Calculated properties

HSE06+D3 predicts that C2H6Zn [P21/c] (at 2 GPa) has a unit-cell edge length a of 3.724 Å, a lattice constant b of 6.599 Å, a lattice constant c of 7.067 Å, a crystallographic density Dx of 2.082 g cm⁻³, an average nearest-neighbor distance of 1.185 Å and a min. Zn–1NN distance of 1.932 Å. In experiments on C2H6Zn (P21/c), a = 7.457 Å (single crystal, 150 K, single-crystal X-ray diffraction, on the paper's own axes).

HISS gives Pt2Pd3Si4 [P3m1] (at 10 GPa) a computed electronic band gap of 0.00 eV.

r2SCAN+D3(BJ) predicts that C₃H₅NO₂ [#2] (remark: without LO-TO splitting) has a highest optical phonon frequency at Γ of 3323 1/cm.

r2SCAN+rVV10 gives C10H4N2S2 [P21/c] a computed lowest direct bandgap of 1.954 eV.

PBEsol gives CoVAl [#107] a wavenumber of the lowest-lying optical phonon at the Brillouin zone centre (negative if imaginary) of 239.2 1/cm.

HSE06+D3(BJ) gives Ga₇AlTe₂Se₆ [#156] (+2% uniaxial deformation along [11̄00], cell otherwise fixed) a computed lowest direct bandgap of 1.413 eV.

GW (G0W0 from r2SCAN) predicts that Ti₃Ni₃PtSb₄ [#8] (same cell size and shape as Ti₃Ni₃PtBi₄) has a computed electronic band gap of 0.76 eV.

TM gives γ-silicon nitride (+1.5% (111) biaxial strain) an optical absorption threshold at 10 per micron of 5.653 eV, a 589 nm reflectivity of 16.29 %, a refractive index at 589 nm of 2.354, a k at 589 nm of 0.000, a refractive index at 193 nm of 3.084 and a k at 193 nm of 0.415. In experiments on unstrained Si3N4 (amorphous), the refractive index is 2 (at 1060 nm, 298 K).